Computed values

[DFT (PBEsol)] Nb2W4C3N3 [P3m1]: lowest optical phonon at the zone centre (negative if imaginary) = 75.53 cm⁻¹
[rev-vdW-DF2] AsSb [P63mc]: energy of formation = 0.20 eV/atom
[DFT (PBEsol)] Pb2ZrO6 [P-3m1]: bulk modulus = 156 GPa
[hybrid DFT (HSE06)] Mg3PbSe2Te2 [Fmm2] (remark: doubtful: it includes the strain energy of another functional's geometry): energy of formation = -0.97 eV/atom
[DFT (PBEsol)] MgV2S4 [Pnnm]: energy of formation = -1.18 eV/atom
[LDA+SOC] MnGaGe [P4/nmm]: calculated band gap = 0.00 eV
[GAM] Mg2Mo4NiRh5 [I4/mmm], (001) in-plane biaxial strain of +1%: density of states within about 0.4 eV of the Fermi level = 0.747 states/eV per atom
[SevenNet-0 (machine-learned potential)] TaV3Ir2Co4 [Pmn21]: volume = 12.9 Å³/atom
[DFT (r2SCAN)] Ru2As2TeSe [P-1], pressurized to 4 GPa: volume = 18.4 Å³/atom
[DD-PBE0] hexagonal tungsten(VI) oxide [P6/mmm], shear strain of +3.38% between the [1-100] and [0001] directions: calculated band gap = 1.49 eV; vs experimental value: WO3 (P6/mmm): band gap = 2.81 eV (nanostructure, UV-vis diffuse reflectance)
[DFT (PBEsol)] B2 MnPd [Pm-3m] (remark: not the ground state): lattice constant a = 3.069 Å, density = 9.269 g/cm³, mean distance to the nearest neighbour = 2.658 Å, shortest distance from Mn to its first shell of neighbours = 2.658 Å, longest distance from Mn to its first shell of neighbours = 2.658 Å; vs experimental value: a = 3.16 Å (β, CsCl type, approximate)
[DFT (PBEsol)] CoMnNi4 [Pm], lattice parameters set to CoPtNi4 values: mean distance to the nearest neighbour = 2.480 Å, mean distance from the Mn site to its 12 nearest neighbours = 2.532 Å